{"compound": "P2 Sb1 Se1 Y4", "space_group": "P2/m", "method": "r2SCAN meta-GGA", "volume per atom [Å³/atom]": 24.8}
{"compound": "NdPt2", "space_group": "Fd-3m", "method": "DFT (PBEsol)", "remark": "doubtful: the cell may not be fully relaxed", "volume per atom [Å³/atom]": 18.6, "lab value": "volume = 18.98 Å³/atom (diffraction)"}
{"compound": "Ba1 Sr1 Zn1", "space_group": "F-43m", "method": "PET-MAD-S 1.6 (machine-learned potential)", "volume per atom [Å³/atom]": 41.9}
{"compound": "Hf1 Se1", "space_group": "I41md", "method": "DFT-LDA", "volume per atom [Å³/atom]": 18.6}
{"compound": "rock salt CdS", "space_group": "Fm-3m", "system": "uniaxial [111] strain of -0.5%", "method": "PBEsol+D3(BJ)", "volume per atom [Å³/atom]": 18.9, "lab value": "unstrained CdS (F-43m): volume = 24.81 Å³/atom (diffraction)"}
{"compound": "B2AsP", "space_group": "P-4m2", "method": "DFT (PBEsol)", "volume per atom [Å³/atom]": 12.6}
{"compound": "Hf2TiSSe5", "space_group": "Cm", "method": "optB88-vdW", "volume per atom [Å³/atom]": 24.2}
{"compound": "L21 HfCo2Ga", "system": "uniaxial [111] strain of -3%", "method": "r2SCAN meta-GGA", "volume per atom [Å³/atom]": 13.2}